Simulation summary

V3Cr2C2H4 (space group I4/mmm, No. 139) was studied in DFT (PBE), where its average volume per atom equals 8 Å³/atom.
Within r2SCAN meta-GGA, MnOsAs (space group P-62m, No. 189) is found to have an average volume per atom of 15 Å³/atom.
CsSrCl3 (space group Cmcm, No. 63) was studied in r2SCAN meta-GGA, where its average volume per atom equals 34 Å³/atom.
Within r²SCAN+rVV10, Ag2SnTe3 (space group P-3m1, No. 164) is found to have an average volume per atom of 26 Å³/atom.
chalcopyrite BeSiAs2 (space group I-42d, No. 122) was studied in HSE06 hybrid DFT, where its average volume per atom equals 19 Å³/atom.
Within r²SCAN+rVV10, Li3GdF6 (space group P4/nmm, No. 129) is found to have an average volume per atom of 10 Å³/atom.
Within r²SCAN+rVV10, FeMoO4Cl (space group P4/nmm, No. 129) is found to have an average volume per atom of 16 Å³/atom. When it is measured, the volume is 16.24 Å³/atom (diffraction).
Within r2SCAN meta-GGA, NaZnGa (space group Cmcm, No. 63) is found to have an average volume per atom of 19 Å³/atom.